Formula, Symmetry, Case, Functional, Remark, Result, expt.
TaNbAl6, C2/m, "neutral Al vacancy (next to 8 Al, 3 Nb and 1 Ta), 24-atom cell", GGA-PBEsol, -, mean outward shift of the defect site's first shell of neighbours -0.054 Å; largest shift of a host atom 0.139 Å, -
HfZr3O8, No. 121, "neutral point defect O_i, 24-atom simulation cell, with respect to the elemental phases", GGA-PBEsol, -, formation energy 1.94 eV, -
Zn3SnTe4, Pm-3m, -, GGA-PBEsol, -, volume 24.8 Å³ per atom, -
InGaSe2, No. 164, "freestanding sheet, 2-layer stack", MACE-MPA-0+D3(BJ) (machine-learned potential), -, cleavage energy 0.31 J/m², -
Hf3ZrO8, No. 121, "neutral point defect V_O (next to 1 Hf and 1 Zr), 24-atom simulation cell, with respect to the elemental phases", TPSS, doubtful: it includes the strain energy of another functional's geometry, formation energy 6.08 eV, -
TaW2Mo2, No. 139, "(110)-oriented surface, 9.0 Å thin film", GGA-PBE, -, surface energy 3.00 J/m², -
W2S3Se, No. 164, "point defect Br_Se, 1/6 substitution", PBE+D3(BJ), -, lattice constant a 3.180 Å; lattice constant c 24.70 Å; mean distance from the doped site to its 3 nearest neighbours 2.641 Å; change in volume per atom 0.064 %, -
CsRb7O4, P-43m, -, MACE-MPA-0 (machine-learned potential), -, formation energy -0.99 eV per atom, -
2H-WTe2, P63/mmc, "sheet, 1 layer", revTPSS, -, hole mass (harmonic mean over directions) 0.428 m_e, -
Ru2GeSi, No. 4, "(001)-oriented surface, 4.8 Å thin film", GGA-PBE, -, mean distance to the nearest neighbour 2.448 Å; distance between the film's outermost nuclei 3.732 Å; shortest distance between two atoms 2.389 Å, -
ScInAl4N6, No. 8, -, GGA-PBE, -, shear modulus (Hill average) 88.38 GPa; Young's modulus (Hill average) 226.2 GPa, -
6R-calcium disilicide, -, "(11-20)-oriented surface, 3.9 Å thin film", RPBE, -, calculated band gap 0.00 eV, "bulk CaSi2 (6-layer polytype, R-3m): band gap 0 eV (metallic, no gap)"
Cu4TiP2As2, No. 123, "neutral point defect V_P (8-fold site), supercell of 36 atoms", GGA-PBEsol, -, density of states within about 0.4 eV of the Fermi level 0.437 states/eV per atom, -
AuAgIn, F-43m, "(110) surface, 9.0 Å film", GGA-PBEsol, -, work function 4.46 eV, -
HfNi2Si2, No. 139, -, GGA-PBE, doubtful: it includes the strain energy of another functional's geometry, formation energy -0.75 eV per atom, -
zinc telluride (ZnTe), -, "point defect In_Zn, 1/16 substitution", MACE-MPA-0+D3(BJ) (machine-learned potential), -, substitution energy 0.44 eV, -
zinc-blende carborundum, -, "neutral point defect V_C, C-rich environment, 54 atoms per supercell", PBE+D2, doubtful: it includes the strain energy of another functional's geometry, formation energy 4.64 eV, -
In2GaAsSb2, P3m1, "(11-20) surface, 8.8 Å film", GGA-PBE, -, electron affinity 3.87 eV, -
orthorhombic caesium lead bromide, -, "(010)-oriented surface, 4.5 Å thin film", GGA-PBEsol, -, mean distance to the nearest neighbour 2.915 Å; distance between the film's outermost nuclei 5.160 Å; shortest distance between two atoms 2.728 Å, -
TiMoSeTe3, No. 156, "neutral point defect V_Ti, supercell of 24 atoms", rev-vdW-DF2, -, mean outward shift of the defect site's first shell of neighbours 0.074 Å; largest shift of a host atom 0.248 Å, -
beta-gallium sesquioxide, No. 12, "(100)-oriented surface, 6.1 Å thin film", GGA-PBE, -, mean distance to the nearest neighbour 1.886 Å; distance between the film's outermost nuclei 4.143 Å; shortest distance between two atoms 1.870 Å, -
Hf3ZrSeS7, -, freestanding sheet, rev-vdW-DF2, doubtful, electron effective mass 0.43 electron masses, -
zirconium disulphide (ZrS2), No. 14, "(001)-oriented surface, 12.4 Å thin film", HSE06@PBE, -, ionization energy 5.94 eV, "ZrS2 (P-3m1): ionisation energy 6.9 eV (single crystal, (001) face, photoemission threshold)"
ZrTiSi2, No. 31, "(100)-oriented surface, 5.6 Å thin film", GGA-PBE, -, work function 3.87 eV, -